WSeTe (P6_3mc, No. 186), two-dimensional crystal, 2-layer slab / HSE06 hybrid DFT / calculated band gap 1.3 eV
chalcopyrite AgGaS2 (I-42d, No. 122), (110) facet, 10.2 Å thick film / HSE06+D3(BJ)-ATM / calculated band gap 2.6 eV [experimental value: bulk AgGaS2 (I-42d): band gap = 2.64 eV (300 K, direct, absorption)]
Ca2Pt3O8 (R-3m, No. 166) / HSE06 hybrid DFT / calculated band gap 2.9 eV
ordered KTa0.5Nb0.5O3 (P4/mmm, No. 123) / HSE06 hybrid DFT / calculated band gap 3.1 eV [experimental value: KTa0.5Nb0.5O3 (alloy): band gap = 3.6 eV]
orthorhombic CrVO4 (Cmcm, No. 63), (110) facet, 13.8 Å thick film / DFT (PBE) / calculated band gap 0.2 eV [experimental value: bulk CrVO4 (orthorhombic CrVO4-type (phase III), Cmcm): band gap = 2.62 eV (powder, 300 K, optical absorption)]
ordered W0.5Mo0.5N (Imm2, No. 44), (100) facet, 4.3 Å thick film / DFT-LDA / calculated band gap 0.0 eV
ordered Ga1.5Al0.5ScP3 (P31m, No. 157) / HSEsol / calculated band gap 2.2 eV
R-Nb2O5 (C2/m, No. 12), (110) facet, 3.7 Å thick film / HSE06@PBE / calculated band gap 4.5 eV [experimental value: Nb2O5 (phase not stated): band gap = 3.4 eV (n-type)]